Computed values

r2SCAN+rVV10 gives AgPbCl$_3$ in R3c, No. 161 an ε$_s$ of 15.9.
r2SCAN predicts that Ra2BiNbO6 in I4/m has a ρ of 8.65 g/cm^3, a formation energy ΔE$_{cp}$ relative to the most competing phases of 0 meV/atom and an E$_{coh}$ of 5.51 eV atom⁻¹.
r2SCAN predicts that TiSnO$_4$ in Cmmm, No. 65 has a ρ of 5.67 g/cm^3, a formation energy ΔE$_{cp}$ relative to the most competing phases of 33 meV/atom and an E$_{coh}$ of 5.78 eV atom⁻¹.
r2SCAN gives BaPd$_3$P in P4/nmm, No. 129 a width of the energy window where the principal components of Re ε differ in sign of 0.00 eV, a chroma in the L*a*b* color space of 11, a CIELAB L* of 75, an a* of -3, a color coordinate b* of 11 and a minimum plasma frequency over polarization directions of 2.96 eV.
anisotropic Eliashberg theory in PBEsol gives PdAuBi$_2$ in P$\bar{3}$m1, No. 164 an anisotropic Eliashberg T$_c$ of 0.7 K.
When MoS2 (R3m) is measured, the density is 5.0098 g/cm³ (3R, single crystal). HSE06+D3 predicts that 3R-molybdenum disulfide in R3m, No. 160 has a computed direct band gap of 2.35 eV, a computed fundamental gap including spin–orbit effects of 1.21 eV, a ρ of 5.34 g/cm^3 and a formation energy ΔE$_{cp}$ relative to the most competing phases of -263 meV/atom.
PBEsol with the coupling to phonons gives potassium hexaboride (KB$_6$) in Pm$\bar{3}$m, No. 221 a Sommerfeld coefficient of 4.02 mJ/(mol K²).
r2SCAN+U gives Li$_3$CrO$_3$F in P2/m, No. 10 a volume per atom of 8.0 Å³ per atom.
G0W0 with the Bethe-Salpeter equation (from r2SCAN) gives RbMgHF$_2$ in P4/mmm, No. 123 (remark: estimated for the indirect exciton, with the direct one at 8.10 eV) a computed optical gap E$_{opt}$ from G_0W_0 plus the Bethe-Salpeter equation of 7.99 eV.
LDA predicts that OsB in P-6m2 has a TD-DFT optical penetration depth δ$_p$ at λ = 30.4 nm of 23.1 nm, a TD-DFT optical penetration depth δ$_p$ at λ = 58.4 nm of 4.4 nm, a TDDFT reflectance at 30.4 nm of 1.79 % and a TDDFT reflectance at 58.4 nm of 43.5 %.
r2SCAN, from the optical spectrum predicts that Pt$_3$Ga$_4$Ge$_2$ in I4/mmm, No. 139 has a plasma frequency of the conduction electrons of 6.40 eV.
HSE06+D3 gives C4H4O2N4 in Fmmm a computed band gap E$_g$ of 4.28 eV.
In experiments on CuCrO2 (R-3m), the ordered moment is 2.8 μB (single crystal, for Cr, 5 K, neutron diffraction). r2SCAN+U gives CuCrO2 in Pnma a maximum on-site magnetic moment of 2.46 μB, a magnetisation μ$_{0M}$ of 0.00 T and an energetic preference for ferromagnetism over the lowest-lying alternative ordering of -4 meV per magnetic atom.
r2SCAN gives Ti$_2$CH in P3m1, No. 156 a volume per atom of 10.2 Å³ per atom.
r2SCAN+rVV10 predicts that CsPd5BiS2 in P4/mmm has a free-carrier plasma frequency along the direction where it is highest of 4.39 eV and a largest minus smallest principal plasma frequency of 3.62 eV.
r2SCAN+rVV10 gives K$_2$SbTe$_3$ in P4/nmm, No. 129 a smallest principal plasma frequency of 0.16 eV, a free-carrier plasma frequency along the direction where it is highest of 8.33 eV, a root-mean-square band velocity at E$_F$ of 14.32 10⁵ m/s, a product of bulk resistivity and electron mean free path of 16.9 10⁻¹⁶ Ω m², a product of bulk resistivity and mean free path along the most favourable axis of 11.3 10⁻¹⁶ Ω m² and a spin polarization of the current (negative for minority spin) of 0.0 %.